Calculated properties

Th2IrReI2 (R3m); r2SCAN; volume per atom 32.7 Å³/atom
titanium oxide (TiO$_2$) (Pmmn); r²SCAN, of the electrons alone, at long wavelengths; birefringence magnitude 0.711; refractive index n 2.350; vs observed: TiO2 (anatase, I41/amd): refractive index = 2.55 (in air); TiO2 (rutile, P42/mnm): size of the birefringence = 0.285
erbium copper silicide (ErCuSi) (P6$_3$/mmc); PBEsol; direction-averaged CLTE (PBEsol, full QHA, T = 300 K) 8.8 10⁻⁶/K
BaRh$_3$Cd$_2$ intermetallic (P6/mmm); r2SCAN; heat of formation -0.15 eV/atom
potassium sulfide (K$_2$S) (Fm-3m); HSE06; volume per atom 34.0 Å³/atom; vs observed: volume = 33.65 Å³/atom (diffraction)
Pd$_4$Be$_3$ intermetallic (I4/mmm); PBEsol; electrical resistivity due to phonon scattering at 300 K along the least resistive direction 4.65 micro-ohm cm; ratio of the resistivity along the least conductive direction to that along the most conductive 1.38; phonon contribution to the electrical resistivity at 77 K (Ziman formula) 0.61 micro-ohm cm; phonon-limited TCR at 300 K 0.40 % per K; Drude transport lifetime τ$_{tr}$ at T = 300 K 26.3 fs; ħω_p (PBEsol) 6.03 eV
rubidium bromide (RbBr$_3$) (P4/mmm); DD-r²SCANH with spin-orbit coupling; computed band-gap energy 2.77 eV
AlWO4 (C2/m), gap: HSE06, wavelength: 589, thickness: 500; r²SCAN with independent particles and HSE06's gap, at long wavelengths; independent-particle refractive index in the long-wavelength limit 2.32; IPA birefringence Δn(0) in the static limit 0.438
Sc3C2Cl (P-3m1), temperature: 600, doping: 21; a relaxation time of 10 fs in r²SCAN with spin-orbit coupling; n-type PF_max (600 K, τ = 10 fs) 33.5 μW/(cm K²); p-type PF_max (600 K, τ = 10 fs) 82.1 μW/(cm K²)
zirconium copper silicide (Zr$_2$CuSi$_4$) (Cmcm); r2SCAN; heat of formation -0.60 eV/atom
thorium copper bismuth oxide (ThCuBiO) (P4/nmm); r2SCAN; heat of formation -1.70 eV/atom
cubic CsLiMoO$_4$; r²SCAN+rVV10; volume per atom 20.9 Å³/atom
S$_3$O$_8$ (P1); r²SCAN+rVV10; crystal density 2.13 g/cc; formation energy with respect to competing phases 52 meV per atom; cohesive energy per atom 4.00 eV/atom
palladium telluride (Pd$_2$Te) (Cmcm); vdW-DF-cx; volume per atom 19.9 Å³/atom
silver gold sulfide (AgAuS) (Fddd); HSE06; computed band-gap energy 1.13 eV
potassium barium indium bromide (KBaInBr$_4$) (I2$_1$2$_1$2$_1$); r²SCAN+rVV10; heat of formation -1.85 eV/atom
Ge$_2$Sb$_2$Se$_5$ (P-3m1); optB86b-vdW; heat of formation -0.26 eV/atom
lithium calcium silver phosphide (LiCa$_3$Ag$_2$P$_3$) (Amm2); r2SCAN; heat of formation -0.99 eV/atom
GePH (P3m1); r²SCAN+rVV10; heat of formation 0.06 eV/atom
lithium uranium oxide (Li$_4$UO$_5$) (I4/m); derived from r²SCAN+U and from harmonic phonons (PBEsol); volumetric heat capacity at 298 K (PBEsol, harmonic approximation) 3.31 MJ/(m³·K)
TaPdPt2 (I4/mmm); PBEsol, quasi-harmonic to first order; PBEsol coefficient of linear thermal expansion (CLTE) at 300 K, averaged over the three axes 7.8 10⁻⁶/K; average α$_L$ (PBEsol, 300–1000 K) 8.0 10⁻⁶/K; PBEsol Grüneisen parameter γ at 300 K 2.43; α$_V$ B$_T$ (300 K, PBEsol) 6.43 MPa/K
Sr$_2$Hg intermetallic (Pnma); r2SCAN (remark: the magnetic order is undecided); net spin moment 0.09 μB per atom
manganese zinc arsenide (Mn$_2$ZnAs$_2$) (Cm); r2SCAN; conduction-band effective mass 0.89 m_e
Sr$_2$P$_2$Se$_6$ (P2$_1$/c); r²SCAN+rVV10; crystal density 4.43 g/cc; formation energy with respect to competing phases -154 meV per atom; cohesive energy per atom 3.86 eV/atom
Cu4Cd3WS8 (I-4m2); r2SCAN; volume per atom 22.3 Å³/atom
Al$_4$CO$_4$ (Cm); r2SCAN; crystal density 2.73 g/cc; formation energy with respect to competing phases 38 meV per atom; cohesive energy per atom 6.18 eV/atom
cubic CsPbF3 (Pm-3m); r²SCAN+rVV10; heat of formation -2.73 eV/atom
yttrium ruthenium gallium boride (YRu$_2$Ga$_2$B) (P4/mmm); r2SCAN; electrical resistivity due to phonon scattering at 300 K along the least resistive direction 25.26 micro-ohm cm
Sn$_2$SbTe$_2$ (I4/m); r2SCAN; computed band-gap energy 0.00 eV
sodium niobium oxide (NaNb$_3$O$_8$) (Cm); DD-r²SCANH with spin-orbit coupling; computed band-gap energy 3.99 eV
tin tungsten oxide (SnWO$_4$) (Cc); a calculation of effective masses (r²SCAN on HSE06's structure, without spin-orbit coupling); m$_h$* along the heaviest direction 1.49 m_e; energy separation to the next band at the valence band maximum 1.78 eV; minimum energy separation to the next conduction band for states near the CBM 0.61 eV; minimum VB1–VB2 splitting over states near the VBM 1.55 eV
Li3Cu2P2 (P-4m2); r2SCAN; crystal density 3.92 g/cc; formation energy with respect to competing phases 62 meV per atom; cohesive energy per atom 3.27 eV/atom; electronic DOS g(E$_F$) 0.27 per eV per atom